With PBEsol, we obtain for BaMn2As2 [I4/mmm] (under biaxial strain of +0.5% in the (001) plane) a cell volume per atom of 21 Å³/atom.
With revPBE, we obtain for AlB2-type WB2 a cell volume per atom of 9 Å³/atom. Experimentally, it has a volume of 8.03 Å³/atom (diffraction).